Computed values

SrLa₂AlO (space group P4/mmm) | MACE-MPA-0 (machine-learned potential) | frequency of the lowest Γ-point optical mode (negative values denote imaginary frequencies) 49.73 1/cm
Sc₄InAlN₆ (space group C2/m) | r²SCAN+D3(BJ)+SOC | theoretical VBM–CBM gap 1.34 eV
ZrSnSe2Te2 (space group C2/m) | PET-MAD-S 1.6 (machine-learned potential) | V/N 30.4 Å^3/atom
Sc₂S₂Se (space group Immm), -1% uniaxial strain along [001] | DFT-PBEsol | theoretical minimum direct band gap 1.482 eV
La₂ScInN (space group P4/mmm) | PET-OMat-S (machine-learned potential) | highest Γ-point phonon frequency of the simulation cell 328.3 1/cm
LaAuSn (space group P6₃mc), -1% biaxial strain in the (0001) plane | vdW-DF | E(ε) − E(0) 2.353 meV atom⁻¹ | direction-averaged in-plane stress σip (positive for tension) -1.168 GPa
TiPdSi (space group P6₃mc) | LAK | near-Fermi-level density of states (DOS, window half-width ≈ 0.2 eV) 0.358 states/eV per atom
LaAs₂O₄Br (space group P4/mmm) | vdW-DF-cx | enthalpy of formation -1.91 eV/atom
TiCu₅ (space group Cmmm) | DFT-PBEsol | ΘD (elastic) 359.7 K
CaSrGe (space group F4̄3m) | DFT-r2SCAN | V/N 34.1 Å^3/atom [expt.: CaSrGe (Pnma): volume = 30.77 Å³/atom (diffraction)]
Hf₅Ag (space group P4/mmm) | HISS | V/N 21.9 Å^3/atom
Pb₂HfSe₄ (space group I4/mmm) | DFT-r2SCAN (remark: doubtful) | average electron effective mass 0.25 m0
InB₃As₄ (space group P4̄m2) | DFT-PBEsol | enthalpy of formation 0.14 eV/atom
YCuRh₂C (space group P4/mmm) | r²SCAN+D3(BJ)-ATM | V/N 14.1 Å^3/atom
MoIr3 (space group P63/mmc), -1.2% biaxial strain in the (11-20) plane | PET-MAD-S 1.6 (machine-learned potential) | V/N 14.2 Å^3/atom [expt.: unstrained MoIr3 (P63/mmc): volume = 14.29 Å³/atom (diffraction)]
TiWC (space group Pmn2₁) | DFT-PBEsol (remark: without LO-TO splitting) | highest phonon wavenumber at q = 0 (without LO–TO splitting) 723 1/cm
tetragonal rutile stannic oxide, +3.6% uniaxial strain along [001] | DFT-PBEsol | V/N 12.4 Å^3/atom [expt.: unstrained SnO2 (P42/mnm): volume = 11.92 Å³/atom (diffraction)]
MoCu2Ni (space group P4/mmm), on the lattice of MoRu2Ni | DFT-PBEsol (remark: without LO-TO splitting) | highest phonon wavenumber at q = 0 (without LO–TO splitting) 223 1/cm
Mg₂OS (space group Pmmn) | DFT-r2SCAN | unit-cell parameter a 3.519 Å | lattice constant b 3.987 Å | unit cell dimension c 7.856 Å | calculated density 2.913 g cm⁻³ | average nearest-neighbor distance 2.144 Å | shortest S–neighbor distance in the first coordination shell 2.539 Å
InBN₂ (space group I4̄2d) | MS1 | average electron effective mass 0.31 m0
K₂AuCuTe₂ (space group C2/m) | DFT-PBEsol (remark: without LO-TO splitting) | highest phonon wavenumber at q = 0 (without LO–TO splitting) 273 1/cm
NaBC (space group P6₃/mmc), +3% biaxial strain in the (0001) plane | r²SCANh | theoretical VBM–CBM gap 2.02 eV
RbK₃N₄F₂ (space group Cm) | DFT-r2SCAN | V/N 19.1 Å^3/atom
SiGeCl₄ (space group Pmn2₁) | rev-vdW-DF2 | V/N 28.3 Å^3/atom
HgMg₃Se₃Te (space group P3m1), +1.2% biaxial strain in the (11-20) plane | DFT-r2SCAN | frequency of the lowest Γ-point optical mode (negative values denote imaginary frequencies) 24.37 1/cm
Zr₂SbS (space group R3m) | DFT-HSE06 | V/N 20.5 Å^3/atom
AgAl₂B₆ (space group P6/mmm) | DFT (LDA) | near-Fermi-level density of states (DOS, window half-width ≈ 0.2 eV) 0.196 states/eV per atom
Sc₈Zr₂ZnIn (space group I4/mmm) | MS-PBEl (remark: doubtful: it includes the strain energy of another functional's geometry) | enthalpy of formation -0.12 eV/atom
YAg₂Al (space group P6₃/mmc) | HSEsol+SOC | near-Fermi-level density of states (DOS, window half-width ≈ 0.2 eV) 0.459 states/eV per atom
PtTeO₄ (space group I4̄) | PET-MAD-S 1.6 (machine-learned potential) | V/N 15.1 Å^3/atom
Ga3AlAsSb3 (space group Pmm2), -2.4% biaxial strain in the (100) plane | SevenNet-0 (machine-learned potential) | frequency of the lowest Γ-point optical mode (negative values denote imaginary frequencies) 54.58 1/cm
cubic perovskite BaNbO₃ | DFT-PBEsol | V/N 13.6 Å^3/atom [expt.: volume = 13.18 Å³/atom (diffraction)]